Calculated properties

ZnSiN₂ (P6̄m2) by r2SCAN+D3(BJ) => DOS within ~0.2 eV of EF 0.258 states/eV per atom, mean magnitude of the group velocity on the Fermi surface 5.332 10⁵ m/s
IrSi (F4̄3m), at 12 GPa by r²SCAN => DOS within ~0.2 eV of EF 0.324 states/eV per atom, mean magnitude of the group velocity on the Fermi surface 9.376 10⁵ m/s
TiMoH (Cm), -3% uniaxial strain along [001], other dimensions held by PBEsol => DOS within ~0.2 eV of EF 0.695 states/eV per atom, mean magnitude of the group velocity on the Fermi surface 3.708 10⁵ m/s, E(ε) − E(0) 10.93 meV atom⁻¹, uniaxial stress (+ tensile, − compressive) -9.891 GPa
RuNiSi₄ (R3̄m) by PBEsol => DOS within ~0.2 eV of EF 0.348 states/eV per atom
NiSnS₃ (R3m), applied [11̄00]–[112̄0] shear of +2.25% by LDA => DOS within ~0.2 eV of EF 0.464 states/eV per atom, E(ε) − E(0) 1.626 meV atom⁻¹, stress in shear 1.343 GPa
Cd₃SnS₄ (Pm3̄m) by MS2 => DOS within ~0.2 eV of EF 0.144 states/eV per atom
Li₂PdAu (Fm3̄m) by PBE => DOS within ~0.2 eV of EF 0.248 states/eV per atom, mean magnitude of the group velocity on the Fermi surface 9.720 10⁵ m/s
Nb₃Ga (Pm3̄m) by PBEsol => DOS within ~0.2 eV of EF 1.176 states/eV per atom
ReMoSSe₃ (P3m1) by PBEsol => DOS within ~0.2 eV of EF 0.554 states/eV per atom, highest spin moment of any atom 0.000 μB
CaMn2Pb2 (I4/mmm) by PBE (remark: not the ground state) => DOS within ~0.2 eV of EF 0.817 states/eV per atom, spin polarization near EF -37.56 %, highest spin moment of any atom 3.679 μB
PdSn4 (Ccce) by vdW-DF-C09 => DOS within ~0.2 eV of EF 0.413 states/eV per atom
TiWC2 (P4/mmm) by PBE => DOS within ~0.2 eV of EF 0.380 states/eV per atom, mean magnitude of the group velocity on the Fermi surface 6.948 10⁵ m/s, GH 218.8 GPa, E_VRH 533.8 GPa, C11 595.4 GPa, C12 230.3 GPa
SrHg (Pm3̄m) by PBE+D3 => DOS within ~0.2 eV of EF 0.625 states/eV per atom, mean magnitude of the group velocity on the Fermi surface 6.353 10⁵ m/s, GH 17.53 GPa, E_VRH 44.23 GPa, C11 49.71 GPa, C12 21.49 GPa
ordered CrHf₀.₅Zr₀.₅N₂ (Cmmm) by SCAN => DOS within ~0.2 eV of EF 0.323 states/eV per atom, spin polarization near EF 24.03 %, highest spin moment of any atom 2.919 μB
NiHgSi₄ (P4/mmm), at 6 GPa by PBE => DOS within ~0.2 eV of EF 0.416 states/eV per atom
Zr₃CN (R3c), +3.6% (0001) biaxial strain, out-of-plane dimension fixed by PBE => DOS within ~0.2 eV of EF 0.825 states/eV per atom, E(ε) − E(0) 50.40 meV atom⁻¹, mean in-plane normal stress in the tension-positive convention 13.77 GPa
NbCrC (P4/nmm) by r²SCAN => DOS within ~0.2 eV of EF 0.535 states/eV per atom
AgCuCoIn (F-43m), at 10 GPa by LDA (VWN) => DOS within ~0.2 eV of EF 0.619 states/eV per atom, mean magnitude of the group velocity on the Fermi surface 4.695 10⁵ m/s, spin polarization near EF -6.92 %, highest spin moment of any atom 0.350 μB
Ru3Ni3P4 (Pmm2) by revPBE => DOS within ~0.2 eV of EF 0.561 states/eV per atom, spin polarization near EF -8.34 %, highest spin moment of any atom 0.249 μB
TiWN₂ (R3̄m), lattice fixed to that of TiNbN₂ by r²SCAN => DOS within ~0.2 eV of EF 0.528 states/eV per atom, mean magnitude of the group velocity on the Fermi surface 5.972 10⁵ m/s
B2 RuAl (Pm-3m), -1.2% uniaxial strain along [001] by r²SCAN => DOS within ~0.2 eV of EF 0.764 states/eV per atom, mean magnitude of the group velocity on the Fermi surface 5.723 10⁵ m/s
PtAuIn₄ (R3̄m) by r²SCAN => DOS within ~0.2 eV of EF 0.322 states/eV per atom
TiReS₂Se₂ (R3m), lattice fixed to that of WReS₂Se₂ by optB88-vdW => DOS within ~0.2 eV of EF 0.835 states/eV per atom
Cd₃SbAs (Cmme), at 4.5 GPa by r²SCAN => DOS within ~0.2 eV of EF 0.235 states/eV per atom
Ga₂AlInAsBi₃ (Cm), +2% strain applied along the [010] axis by PBE (remark: doubtful) => DOS within ~0.2 eV of EF 0.067 states/eV per atom
Ga3P2Sb (P3m1), -3% biaxial strain in the (0001) plane, other dimensions held by PBEsol => DOS within ~0.2 eV of EF 0.096 states/eV per atom, E(ε) − E(0) 24.21 meV atom⁻¹, mean in-plane normal stress in the tension-positive convention -5.763 GPa
HfC (Fm3̄m), lattice fixed to that of TaC by PBEsol => DOS within ~0.2 eV of EF 0.136 states/eV per atom, GH 245.4 GPa, E_VRH 609.9 GPa, C11 865.9 GPa, C12 159.5 GPa, C44 191.6 GPa [lab value: unstrained HfC (B1 NaCl, Fm-3m): shear modulus 193 GPa, C12 114 GPa (298 K), C44 180 GPa (298 K); unstrained HfC (Fm-3m): Young's modulus 428 GPa (nanoindentation), C11 500 GPa]
AgInBi (Imm2), -2% strain applied along the [010] axis by r²SCAN => DOS within ~0.2 eV of EF 0.426 states/eV per atom, mean magnitude of the group velocity on the Fermi surface 9.622 10⁵ m/s, uniaxial stress (+ tensile, − compressive) -0.585 GPa
MgNb₃ (Pm3̄n), biaxially strained by +2% in the (001) plane by r²SCAN => DOS within ~0.2 eV of EF 1.147 states/eV per atom
HfMo₂CN₂ (P3m1) by PW91 => DOS within ~0.2 eV of EF 0.513 states/eV per atom
Co3Ag (P-6m2), on the lattice of Co3Pd by LDA => DOS within ~0.2 eV of EF 0.899 states/eV per atom, mean magnitude of the group velocity on the Fermi surface 3.010 10⁵ m/s, spin polarization near EF -56.64 %, highest spin moment of any atom 1.562 μB
ordered Hf₀.₇₅Ti₀.₂₅N (I4/mmm) by optB88-vdW => DOS within ~0.2 eV of EF 0.359 states/eV per atom